First-principles data

[LAK] YI3, sheet, on the lattice of BiI3: computed direct gap Eg,dir = 3.760 eV
[DFT-PBE] ordered Ga₁.₅Al₀.₅O₃ [Cm]: a = 12.38 Å, b-axis length = 3.056 Å, c-axis lattice parameter = 5.825 Å, ρ_calc = 5.147 g cm⁻³, avg. NN distance rNN = 1.853 Å, angle between the a and c axes of the conventional cell = 103.5 deg
[GFN1-xTB (tight binding)] TiMoS4 [P-6m2] (remark: doubtful: it relaxed to a cell whose proportions differ from the given one's by over 8%; without LO-TO splitting): highest phonon wavenumber at q = 0 (without LO–TO splitting) = 395 cm⁻¹
[DFT-PBE] Co1 Pd1 [Pm3̄m]: ρ_calc = 10.17 g cm⁻³, avg. NN distance rNN = 2.598 Å, a = 3.000 Å, average nearest-neighbor distance at the 8-coordinate Pd site = 2.598 Å
[DFT-PBE] AlSc3O6 [R3], -1.5% uniaxial strain along [0001]: mean transverse strain ε_trans = 0.340 %
[SevenNet-0 (machine-learned potential)] hexagonal zinc(II) selenide: cell volume per atom = 24 A^3/atom; vs experimental value: volume 22.39 Å³/atom (diffraction)
[HSE06@PBE] As2 Ge2 Te5 [P3̄m1]: computed direct gap Eg,dir = 0.621 eV
[LAK] Ac2 Ge1 Zn1 [Fm3̄m] (remark: doubtful: it includes the strain energy of another functional's geometry): E_form = -0.4 eV/atom